Simulation summary

BaAuLiGe$_{2}$ [I$\bar{4}$m2]
functional: rSCAN
remark: doubtful: it includes the strain energy of another functional's geometry
E$_{f}$: -0.56 eV per atom

MoWCo$_{3}$ [Cc]
functional: DFT (PBEsol)
E$_{f}$: 0.05 eV per atom

Pb$_{4}$CdSnS$_{6}$ [P2/m]
functional: DFT (PBEsol)
E$_{f}$: -0.53 eV per atom

Mg$_{4}$CoPd$_{2}$Ag [R$\bar{3}$m]
functional: PET-OMat-S (machine-learned potential)
remark: not the ground state
E$_{f}$: -0.35 eV per atom

Zr2TaTe6 [C2/m]
functional: DFT-LDA
remark: doubtful: it includes the strain energy of another functional's geometry
E$_{f}$: -0.67 eV per atom

Mg$_{3}$LaZr$_{2}$ [P4/mmm]
functional: r2SCAN+rVV10
remark: doubtful: it includes the strain energy of another functional's geometry
E$_{f}$: 0.05 eV per atom

Ge$_{2}$HfCl$_{7}$F [Cm]
functional: r2SCAN+rVV10
E$_{f}$: -1.67 eV per atom

Co$_{5}$Si$_{6}$ [Immm]
functional: r2SCAN meta-GGA
E$_{f}$: -0.34 eV per atom

MoPtCo [Cmmm]
functional: r2SCAN meta-GGA
E$_{f}$: 0.02 eV per atom

BiTlF$_{6}$ [R$\bar{3}$]
functional: PET-MAD-S 1.6 (machine-learned potential)
E$_{f}$: -2.27 eV per atom

Hf$_{2}$CoPd$_{3}$Ge$_{3}$ [Amm2]
functional: optB88-vdW
remark: doubtful: it includes the strain energy of another functional's geometry
E$_{f}$: -0.49 eV per atom

C14H4I6N4 [P-1]
functional: r2SCAN+D3(BJ)
E$_{f}$: 0.12 eV per atom

CuRh$_{2}$O$_{4}$ [Fd$\bar{3}$m]
functional: MACE-MPA-0 (machine-learned potential)
E$_{f}$: -0.81 eV per atom

In3GaAl3P7 [R3m]
functional: BEEF-vdW
remark: doubtful: it includes the strain energy of another functional's geometry
E$_{f}$: -0.40 eV per atom

Ag$_{5}$F$_{4}$Cl [I4/m]
functional: DFT (PBEsol)
E$_{f}$: -0.77 eV per atom

MgCdSn$_{2}$O$_{4}$ [Cmmm]
functional: vdW-DF-cx
remark: doubtful: it includes the strain energy of another functional's geometry
E$_{f}$: -1.40 eV per atom

MgCu$_{2}$Zn$_{3}$Si$_{2}$ [P3m1]
functional: TPSS
remark: doubtful: it includes the strain energy of another functional's geometry
E$_{f}$: 0.07 eV per atom

chalcopyrite CuAlS2 [I-42d]
functional: HSE06 hybrid DFT
E$_{f}$: -0.97 eV per atom

PuGaSn [P6/mmm]
functional: DFT (PBEsol)
E$_{f}$: -0.35 eV per atom

CoPtAs [P4/nmm]
functional: LAK
remark: doubtful: it includes the strain energy of another functional's geometry
E$_{f}$: -0.01 eV per atom

WTa2S4Se2 [P3m1]
functional: DFT-LDA
remark: doubtful: it includes the strain energy of another functional's geometry
E$_{f}$: -1.01 eV per atom

ZnLuAlS$_{4}$ [I$\bar{4}$]
functional: DFT (PBEsol)
E$_{f}$: -1.22 eV per atom

NiPt$_{3}$S$_{4}$ [Fmmm]
functional: r2SCAN meta-GGA
E$_{f}$: -0.51 eV per atom

Mg$_{3}$Zn$_{4}$Se$_{7}$ [R3m]
functional: DFT-LDA
remark: doubtful: it includes the strain energy of another functional's geometry
E$_{f}$: -0.87 eV per atom

Cs4InCuAs2 [C2/m]
functional: HSE06 hybrid DFT
remark: doubtful: it includes the strain energy of another functional's geometry
E$_{f}$: -0.22 eV per atom

Sn$_{4}$Zn$_{4}$Se$_{7}$Te [P3m1]
functional: MS-PBEl
remark: doubtful: it includes the strain energy of another functional's geometry
E$_{f}$: -0.36 eV per atom

MoWCr$_{10}$ [P$\bar{1}$]
functional: HSE06 hybrid DFT
E$_{f}$: 0.92 eV per atom

ScInN$_{2}$ [R$\bar{3}$m]
functional: DFT (PBEsol)
E$_{f}$: -0.94 eV per atom

Cd$_{2}$GePbP$_{4}$ [I$\bar{4}$]
functional: DFT (PBEsol)
E$_{f}$: 0.00 eV per atom

FeCo$_{4}$AgGa$_{2}$ [P4/mmm]
functional: DFT (PBEsol)
E$_{f}$: -0.05 eV per atom

ZrTeSe [P1], P1 ordering, 67% unlike pairs
functional: r2SCAN meta-GGA
remark: doubtful: it includes the strain energy of another functional's geometry
E$_{f}$: -1.15 eV per atom

ZrIn$_{2}$ [I4$_{1}$/amd]
functional: PET-OMat-S (machine-learned potential)
E$_{f}$: -0.30 eV per atom
lab value: formation enthalpy -114.6 kJ/mol (298 K, drop solution calorimetry in liquid aluminium)